First-principles data

- rutile-type ZrO$_{2}$: DFT (PBEsol) lattice constant a 4.854 Å, lattice constant c 3.243 Å
- hexagonal Na$_{2}$LiSn (P6$_{3}$/mmc): DFT-LDA density of states within about 0.2 eV of the Fermi level 0.751 states/eV per atom, shear modulus (Hill average) 9.11 GPa, Young's modulus (Hill average) 24.00 GPa, elastic constant C11 33.59 GPa, elastic constant C12 19.41 GPa, elastic constant C13 13.44 GPa
- tetragonal GaN (I$\bar{4}$m2), substitutional O on the N site, (001)-oriented, in-plane biaxial strain of -2.4%, 1 of 16 sites doped: DFT (PBEsol) lattice constant a 3.103 Å, lattice constant c 4.652 Å, mean distance from the doped site to its 4 nearest neighbours 2.004 Å, change in volume per atom 0.842 %
- demicheleite-(I) (BiSI) (Pnma): HSE06@PBE calculated smallest direct gap 2.625 eV [expt.: smallest direct gap 1.63 eV (room-temperature photoluminescence peak)]
- TiNiGe2 (Pmn21), (100) surface, 7.7 Å film: DFT (PBE) work function 4.11 eV
- monoclinic Ga$_{3}$AlAs$_{4}$(010) surface (Cm), thickness t = 10.2 Å: HSE06@PBE ionization potential 5.40 eV
- trigonal ZnMgSeTe (P3m1), neutral Te self-interstitial, 36 atoms per supercell, pure elements as reference: DFT (PBE) defect formation energy 1.24 eV
- In3AlGaN5 (Cm): PET-OMAD-S (machine-learned potential) volume 13.5 Å³ per atom
- rhombohedral CdPbSSe (R3m), neutral S-on-Pb antisite defect, 28-atom supercell: HSE06 hybrid DFT calculated widest gap near the Fermi level 1.293 eV, calculated gap between filled and empty levels 1.293 eV
- orthorhombic In$_{4}$AlB$_{3}$Sb$_{4}$As$_{4}$ (Imm2): DFT (PBEsol) density of states within about 0.4 eV of the Fermi level 0.180 states/eV per atom
- rhombohedral Na$_{2}$TaNbO$_{6}$ (R3): SevenNet-l3i5+D3(BJ) (machine-learned potential) shear modulus (Hill average) 54.39 GPa, Young's modulus (Hill average) 141.8 GPa, highest zone-centre vibration of the computed cell 905.2 cm⁻¹, Poisson's ratio (Hill average) 0.304, longitudinal speed of sound in a polycrystal 5.813 km/s, transverse speed of sound in a polycrystal 3.086 km/s
- HfPt3Se4Te4 (P3m1), sheet, 1 layer: HSE06 hybrid DFT calculated band gap 0.87 eV
- cubic AlN(110) surface (F$\bar{4}$3m), thickness t = 6.2 Å: HSE06 hybrid DFT electron affinity 2.90 eV [expt.: AlN (phase not stated): electron affinity 1.9 eV (clean surface, approximate)]
- Ba2ZnMoO6 (Fm-3m): r2SCAN meta-GGA calculated widest gap near the Fermi level 2.572 eV, calculated gap between filled and empty levels 2.572 eV
- tetragonal Al$_{2}$PAs (P$\bar{4}$m2), neutral As vacancy (site 2 of 2), 24-atom supercell: TASK (remark: doubtful) net spin moment of the cell 0.354 μB, largest spin moment on one atom 0.042 μB
- trigonal Ti$_{6}$VW$_{3}$Si$_{6}$ (P312): DFT (PBE) volume 15.1 Å³ per atom